Simulation summary

CaAl2Te4 in P4/nbm, tetragonal by PBEsol → lowest zone-center optical phonon frequency (negative if imaginary) 50.77 cm⁻¹
V2C in P-31m, trigonal by optPBE-vdW → heat of formation -0.53 eV per atom [observed: V2C (phase not stated): formation enthalpy = -147.5 kJ/mol (298 K)]
Nb5Ru in P4/mmm, +1.6% uniaxial strain along [100], other dimensions held by HSE06 (remark: without LO-TO splitting) → top zone-centre optical mode 246 cm⁻¹
CsAgLi2Sn2S4 in Cm, monoclinic by r2SCAN → Debye temperature ΘD from the average sound velocity 133.7 K
MgHg3SSe2Te in Cm, monoclinic, -2.4% (100) biaxial strain by SevenNet-l3i5+D3(BJ) (machine-learned potential) → strain energy Es 7.209 meV per atom, mean in-plane stress σ∥ (positive = tensile) -1.674 GPa
cubic perovskite RbMgCl3, under biaxial strain of +1% in the (110) plane, other dimensions fixed by PET-OMAD-S+D3(BJ) (machine-learned potential) → lowest zone-center optical phonon frequency (negative if imaginary) 67.92 cm⁻¹
LaHBrI in R3m, rhombohedral, at 2 GPa by rVV10 (remark: without LO-TO splitting) → top zone-centre optical mode 991 cm⁻¹
BaMgAu in P4/nmm, tetragonal by PBEsol (remark: without LO-TO splitting) → top zone-centre optical mode 248 cm⁻¹
2-MnP4 by MACE-MPA-0+D3(BJ) (machine-learned potential) (remark: without LO-TO splitting) → top zone-centre optical mode 493 cm⁻¹
Ni6In2C in Fm-3m, cubic by HSE06 → lowest zone-center optical phonon frequency (negative if imaginary) 93.22 cm⁻¹
CdPbSb2 in I-42d, tetragonal by MACE-MPA-0 (machine-learned potential) → Voigt–Reuss–Hill shear modulus 10.31 GPa, modulus of elasticity (Hill average) 28.51 GPa, elastic constant C11 45.39 GPa, elastic constant C12 35.79 GPa, elastic constant C13 38.02 GPa, elastic constant C33 55.14 GPa
CdZnGeSe4 in I-4, -2.4% uniaxial strain along [100] by PET-MAD-S 1.6+D3(BJ) (machine-learned potential) → volume 25.0 Å³/atom
WNi2 in Immm, orthorhombic by HSE06 → DOS near EF (about ±0.2 eV) 0.395 states/eV per atom, Fermi-surface average of vF 6.241 10⁵ m/s, Voigt–Reuss–Hill shear modulus 116.8 GPa, modulus of elasticity (Hill average) 307.4 GPa, isotropic Poisson ratio (VRH) 0.316, longitudinal wave velocity of the polycrystalline aggregate 5.597 km/s
RbSc2Cl7 in Cmmm, orthorhombic by r²SCAN+D3(BJ)-ATM → ε(0) 12.5
ZnO in R3m by MACE-MPA-0 (machine-learned potential) → volume 12.4 Å³/atom [observed: ZnO (P63mc): volume = 11.90 Å³/atom (293 K, diffraction)]
Cs2NaGaBr6 in Fm-3m, cubic by r²SCAN+D3(BJ)-ATM → volume 32.2 Å³/atom